Task: estimate the PBE result for Hf9Ru4Fe (P63/mmc).
Answer: largest spin moment on one atom 0.000 μB

Q: What does HSE06 give for a 2D form of GeSe (germanium selenide) (in-plane strain: +3%, biaxial)?
A: The ionization potential is 5.27 eV.

Task: estimate the PBEsol result for Sn4S5Se3 (R3m).
Answer: mean electron effective mass 0.33 electron masses

Q: What does PBE+U give for Na5GdO4 (No. 59)?
A: The net magnetic moment is 0.70 μB per atom.

Q: What does PBEsol give for famatinite-type Cu3AsSe4 (uniaxially strained by -0.75% along [001])?
A: The volume is 21.0 Å³ per atom.

Task: estimate the LDA result for Cd7Sn (No. 123) (under +1.5% shear between [001] and [100]) (remark: doubtful).
Answer: energy relative to the unstrained cell -0.184 meV/atom

Q: What does PET-MAD-S 1.6 (machine-learned potential) give for Sn8SSe3Te4 (No. 12)?
A: The shear modulus (Hill average) is 22.69 GPa and the Young's modulus (Hill average) is 57.86 GPa.

Task: estimate the PET-OMat-S (machine-learned potential) result for FePt2Ni5 (No. 123).
Answer: formation energy -0.12 eV per atom

Task: estimate the LDA result for CdHgS2 (No. 156).
Answer: formation energy -0.49 eV per atom

Q: What does PET-OMAD-S+D3(BJ) (machine-learned potential) give for Cs2SnI6 (cesium hexaiodostannate) (No. 225) (uniaxially strained by +1% along [001])?
A: The volume is 39.2 Å³ per atom.
Experimentally, unstrained Cs2SnI6 (Fm-3m) has a volume of 43.67 Å³/atom (293 K, diffraction).

Task: estimate the PBEsol result for Sr3NiIrO6 (R-3c).
Answer: density 6.961 g/cm³, mean distance to the nearest neighbour 2.140 Å, lattice constant a 9.472 Å, lattice constant c 11.23 Å and mean distance from the Ni site to its 6 nearest neighbours 2.147 Å
Experiment gives it a = 9.61, c = 11.165 Å (rhombohedral chain structure (K4CdCl6-type), 100 K, hexagonal setting, neutron powder diffraction).

Task: estimate the PBEsol result for a 2D form of SnSSe (remark: doubtful).
Answer: electron affinity 5.09 eV

Q: What does PET-OMAD-S (machine-learned potential) give for RbCuTe (P4/nmm) (+1% biaxial strain in the (001) plane)?
A: The energy relative to the unstrained cell is 0.903 meV/atom and the mean in-plane stress, positive in tension is 0.471 GPa.

Task: estimate the GLLB-SC result for Ga5AlP6 (C222) (-1.2% biaxial strain in the (001) plane).
Answer: hole mass (harmonic mean over directions) 0.277 m_e

Q: What does vdW-DF-cx give for Ti3Se4 (No. 12) (under +3% shear between [001] and [010])?
A: The net magnetic moment is 0.13 μB per atom.

Q: What does PBE give for TaNbN2 (C2) (-1% biaxial strain in the (010) plane)?
A: The density of states within about 0.4 eV of the Fermi level is 0.126 states/eV per atom, the energy relative to the unstrained cell is 4.518 meV/atom and the mean in-plane stress, positive in tension is -6.237 GPa.